tetragonal Ir<sub>2</sub>RhTa in P4/mmm; SevenNet-l3i5 (machine-learned potential); volume per atom: 15.1 Å³/atom
tetragonal As<sub>2</sub>GeSnTe<sub>4</sub>Ti<sub>4</sub> in I-42m, at 6 GPa; r²SCAN+D3(BJ); minimum optical phonon frequency ω<sub>min</sub> at the Γ point (imaginary modes negative): 74.04 cm^-1
tetragonal AuNiPdTi in I-4m2; r2SCAN meta-GGA (remark: without LO-TO splitting); ω<sub>max</sub>(Γ): 229 cm^-1
trigonal MoS<sub>2</sub>Se<sub>2</sub>V in P3m1; r²SCAN+D3(BJ); volume per atom: 18.9 Å³/atom
tetragonal CdMgO<sub>4</sub>Zn<sub>2</sub> in I-4m2, (001) biaxial strain, ε = +3%; TASK; calculated electronic band gap: 1.75 eV
cubic AsBaLuO<sub>6</sub>Sr in F-43m; MACE-MPA-0 (machine-learned potential) (remark: doubtful: the cell and its end members may not have kept one structure); ΔH<sub>mix</sub> relative to Ba<sub>2</sub>LuAsO<sub>6</sub> (Fm-3m) and Sr<sub>2</sub>LuAsO<sub>6</sub> (Fm-3m): 5.901 meV/atom
W2Ti2Si3Ge in Pm; r2SCAN meta-GGA; volume per atom: 15.1 Å³/atom
SrMg2Sb2 in P-3m1; r2SCAN meta-GGA; volume per atom: 30.4 Å³/atom [measured: volume 29.96 Å³/atom (diffraction)]
trigonal F<sub>2</sub>HfN<sub>2</sub>O<sub>6</sub> in P-3m1; HSE06+D3; calculated min. direct gap: 4.973 eV
orthorhombic Al<sub>5</sub>Hf in Cmmm; PET-MAD-S 1.6 (machine-learned potential); minimum optical phonon frequency ω<sub>min</sub> at the Γ point (imaginary modes negative): 143.9 cm^-1
tetragonal F<sub>4</sub>Fr<sub>2</sub>H<sub>2</sub>InK in I4/mmm; PET-MAD-S 1.6 (machine-learned potential); formation enthalpy: -2.12 eV atom⁻¹
rhombohedral europium(III) oxychloride in R-3m; HISS; volume per atom: 21.9 Å³/atom [measured: EuOCl (P4/nmm): volume 17.54 Å³/atom (diffraction)]
tetragonal Ag<sub>2</sub>AuCaY<sub>2</sub> in I4mm; r2SCAN meta-GGA; minimum optical phonon frequency ω<sub>min</sub> at the Γ point (imaginary modes negative): 32.11 cm^-1
rhombohedral ordered Sr<sub>0.5</sub>Ca<sub>0.5</sub>Br in R-3m, uniaxially strained by +3% along [1-100], zero transverse strain; r2SCAN meta-GGA; N(E) within ~0.2 eV of E<sub>F</sub>: 0.569 states/eV per atom; mean Fermi velocity ⟨v<sub>F</sub>⟩: 3.149 10⁵ m/s; energy relative to the unstrained structure: 2.185 meV/atom; uniaxial tensile stress (negative in compression): 0.539 GPa
tetragonal AsB<sub>2</sub>P in P-4m2; HSE06 hybrid DFT; minimum optical phonon frequency ω<sub>min</sub> at the Γ point (imaginary modes negative): 262.9 cm^-1
Sn3S2Se4 in Cm; PET-OMat-S+D3(BJ) (machine-learned potential); compression modulus: 34 GPa
rhombohedral As<sub>4</sub>BGa<sub>2</sub>In in R3m; r2SCAN meta-GGA; formation enthalpy: -0.14 eV atom⁻¹
cubic AlLiSi in F-43m; MS2; calculated min. direct gap: 2.223 eV
tetragonal Ba<sub>2</sub>O<sub>6</sub>TaTi in P4/mmm, constrained to the Ba<sub>2</sub>ZrTaO<sub>6</sub> lattice; DFT (PBEsol); intrinsic resistivity at 300 K: 37.5 μΩ·cm
GdCuOSe in P4/nmm, +2.25% uniaxial strain along [100], other dimensions held; r2SCAN meta-GGA; magnetic moment per atom: 1.75 μ_B/atom
tetragonal AlNi<sub>2</sub>Pd in P4/mmm, at 2.5 GPa; HSE12 (remark: doubtful: the cell isn't fully relaxed); magnetic moment per atom: 0.23 μ_B/atom
Ba3Ca3Bi2SbH3 in R32, at 4 GPa; HSE03; minimum optical phonon frequency ω<sub>min</sub> at the Γ point (imaginary modes negative): 44.67 cm^-1
rock-salt strontium sulphide, +1.6% uniaxial strain parallel to [111]; HSE06 hybrid DFT; calculated electronic band gap: 3.46 eV [measured: unstrained SrS (rock salt, Fm-3m): band gap 4.3 eV (indirect)]
LuCuGa in P63/mmc; DFT (PBEsol); formation enthalpy: -0.51 eV atom⁻¹
orthorhombic ordered Hf<sub>0.5</sub>Zr<sub>0.5</sub>O<sub>2</sub> in Pmmn, 2:2 superlattice; HSE06 hybrid DFT; calculated electronic band gap: 5.90 eV
Sc2Te2Se in Cc; OFR2; volume per atom: 27.6 Å³/atom
tetragonal BaGaSiZn<sub>2</sub> in I4mm; DFT (PBEsol); volume per atom: 20.3 Å³/atom
cubic RhSbV in F-43m, at 2.5 GPa; DFT-LDA (remark: without LO-TO splitting); ω<sub>max</sub>(Γ): 240 cm^-1
tetragonal CaRuSi<sub>2</sub> in P4/mmm; SOGGA11; elastic stiffness c13: 74.70 GPa; elastic stiffness c33: 157.8 GPa; elastic stiffness c44: 41.49 GPa; Poisson's ratio (Voigt–Reuss–Hill average): 0.315; speed of sound (longitudinal, polycrystalline): 5.486 km/s; speed of sound (shear waves, polycrystal): 2.851 km/s
rhombohedral Cd<sub>2</sub>Pb<sub>4</sub>SnTe<sub>7</sub> in R3m; MACE-MPA-0 (machine-learned potential); volume per atom: 33.0 Å³/atom
tetragonal Ga<sub>4</sub>GeO<sub>4</sub> in I-4; r²SCAN+D3(BJ)-ATM; electron effective mass: 0.16 m_e
rhombohedral Ir<sub>2</sub>Nb<sub>3</sub>Zr<sub>3</sub> in R32; WC; N(E) within ~0.2 eV of E<sub>F</sub>: 0.818 states/eV per atom